First-principles data

compound	space group	case	functional	remark	result	experimental value
BrCaNSr	P6₃mc	lattice fixed to that of SrCaNI	hybrid DFT (HSE06)	-	computed smallest direct gap 2.857 eV	-
GeO₈SiTi₂	I4̄m2	-	DFT (r2SCAN)	-	lowest optical phonon at the zone centre (negative if imaginary) 134.3 cm⁻¹	-
Ca₄I₅P	C2/m	-	hybrid DFT (HSE06)	-	bulk modulus 18 GPa	-
CGaHfSc₂	P4/mmm	-	DFT (LDA)	-	density of states within about 0.2 eV of the Fermi level 0.374 states/eV per atom	-
Cs₂O₈Se₂Sr	R3̄m	-	MS1	-	mean electron effective mass 0.54 electron masses	-
Al₅Ru	Pmmm	-	PET-OMAD-S (machine-learned potential)	-	bulk modulus 116 GPa	-
epsilon-indium monoselenide	P6̄m2	+2.4% [0001] uniaxial strain, lateral dimensions fixed	r2SCAN+D3(BJ)	-	energy relative to the unstrained cell 1.396 meV/atom; uniaxial stress, positive in tension 0.588 GPa	-
TiCu3	Pm-3m	-	HSE12s	-	density of states within about 0.2 eV of the Fermi level 0.562 states/eV per atom; spin polarisation near the Fermi level 31.19 %; largest spin moment on one atom 1.588 μB	-
TaN	I41md	-	PBEsol on HSE06 bands+SOC	-	hole mobility at 300 K (in the basal plane) 6021 cm²/(V s); hole mobility at 300 K (along c) 2842 cm²/(V s); hole mobility at 300 K (in the strained plane, on average) 6021 cm²/(V s); hole mobility at 300 K (normal to the strained plane) 2842 cm²/(V s)	-
Ba₂CdH₆	Fm3̄m	lattice fixed to that of Ba₂MgH₆	DFT (r2SCAN)	-	computed smallest direct gap 2.144 eV	-
Cu₄MgPt	F4̄3m	-	DFT (PBEsol)	-	density of states within about 0.2 eV of the Fermi level 0.365 states/eV per atom; shear modulus (Hill average) 57.35 GPa; Young's modulus (Hill average) 152.9 GPa; elastic constant C11 218.0 GPa; elastic constant C12 120.4 GPa; elastic constant C44 63.91 GPa	-
χ-Co₃W	-	ε_biax = -1% in the (0001) plane	DFT (PBEsol)	-	volume 11.0 Å³ per atom	unstrained Co3W (P63/mmc): volume = 11.69 Å³/atom (diffraction)
Sr2Ca2SbBiO	I4mm	-1% uniaxial strain along [001]	MS-PBEl	-	volume 29.1 Å³ per atom	-
tin dioxide	Pbca	-	rigid-ion Morse (force field)	doubtful: this method may have relaxed the cell to another structure than the given one; without LO-TO splitting	highest zone-center phonon frequency 819 cm⁻¹	SnO2 (rutile, P42/mnm): highest zone-centre phonon = 779.5 cm⁻¹ (powder, 80 K, Raman spectroscopy)
C₄Ta₃W	Amm2	-	DFT (PBEsol)	-	density of states within about 0.2 eV of the Fermi level 0.484 states/eV per atom; shear modulus (Hill average) 69.82 GPa; Young's modulus (Hill average) 191.4 GPa; Poisson's ratio (Hill average) 0.371; longitudinal speed of sound in a polycrystal 5.336 km/s; transverse speed of sound in a polycrystal 2.417 km/s	-
cadmium silicon phosphide	Pna2₁	-	hybrid DFT (HSE06)	-	density 3.942 g/cm³; mean distance to the nearest neighbour 2.322 Å; lattice constant a 6.639 Å; lattice constant b 7.983 Å; lattice constant c 6.436 Å; mean distance from the Cd site to its 4 nearest neighbours 2.569 Å	CdSiP2 (chalcopyrite, I-42d): density = 4 g/cm³